Simulation summary

With r²SCAN+rVV10, we obtain for InBr (indium(I) bromide) (space group #164) a calculated band gap of 0.5 eV. As measured, InBr (Cmcm) has a band gap of 2.13 eV (single crystal, 2 K, wavelength-modulated absorption).
Calculations on Chevrel-phase CuMo3S4 (space group #2) with r²SCAN+rVV10 yield a calculated band gap of 0.0 eV.
With HSE06, we obtain for TlBi3O4Br2 (space group #123) a calculated band gap of 2.1 eV.
With HSE06, we obtain for Zn2SnS4 (zinc tin sulfide) (space group #121) a calculated band gap of 2.8 eV.
With HSE06, we obtain for Na3AlP2 (space group Ibam) a calculated band gap of 2.2 eV.
With r²SCANh, we obtain for Li2SiO3 (lithium metasilicate) (space group #36) a calculated band gap of 7.0 eV.
With PBE, we obtain for the Sm-Rh compound Sm3Rh2 (space group #148) (remark: 4f levels left out) a calculated band gap of 0.0 eV.
With r²SCAN+rVV10, we obtain for PtGaSe3 (platinum gallium selenide) (space group #156) a calculated band gap of 0.5 eV.
Calculations on RhTe3 (rhodium telluride) (space group #14) with r²SCAN+rVV10 yield a calculated band gap of 0.0 eV.
With HSE06+D3, we obtain for 2H-tin disulfide (space group #164) a calculated band gap of 2.2 eV. Experimentally, it has a band gap of 2.34 eV (indirect absorption edge at 5-300 K).
With GW (G0W0@r²SCAN), we obtain for HfZr2Ir3Sb3 (hafnium zirconium iridium antimonide) (space group #156) (start: r²SCAN) a calculated band gap of 1.9 eV.
With DD-r²SCANH with spin-orbit coupling, we obtain for Au4Br3Cl (space group Cmm2) a calculated band gap of 3.1 eV.